DFT results

With optB88-vdW, we obtain for Al3B8Mg (Pmmm, #47) a calculated band gap of 0.00 eV.
With DFT (PBEsol), we obtain for Hf2PtSi4V (Pm, #6) ([100] axis strained uniaxially by +1%) a calculated band gap of 0.00 eV.
Calculations on SSeSn3Te (I4mm, #107) (+1% (100) biaxial strain) with mBJ (remark: doubtful: so small a gap may close between the k-points) yield a calculated band gap of 0.08 eV.
With DFT (PBEsol), we obtain for FeNdNi4 (P-6m2, #187) ([0001] axis strained uniaxially by -2.4%) a calculated band gap of 0.00 eV.
Calculations on hexagonal FeSe (P63/mmc) (-1.5% biaxial strain in the (0001) plane) with DFT (PBE) yield a calculated band gap of 0.00 eV.
With HSEsol, we obtain for GaAlN2 (Pmc21) a calculated band gap of 4.12 eV.
Calculations on Bi2O4RbTl (C2, #5) ([100] axis strained uniaxially by -2%) with HSE06@PBE yield a calculated band gap of 3.14 eV.
With LAK, we obtain for AlGaNSb (Pc) (+0.5% uniaxial strain along [001]) a calculated band gap of 0.00 eV.
With DFT (PBE), we obtain for a sheet of HfZrSn2Se8 (+2.4% uniaxial strain in its plane, at right angles to a shortest lattice vector) a calculated band gap of 0.00 eV.
With DFT-LDA, we obtain for Bi2GeSb2Se7 (P3m1, #156) (+1% (0001) biaxial strain) (remark: doubtful: the gap is so narrow that the bands may be crossed or inverted) a calculated band gap of 0.04 eV.
With DFT (PBE), we obtain for zinc-blende BeO a calculated band gap of 6.92 eV. In the lab, BeO (wurtzite, P63mc) shows a band gap of 10.6 eV.
With PBE+D3(BJ), we obtain for AuO2V (R-3m, #166) a calculated band gap of 0.00 eV.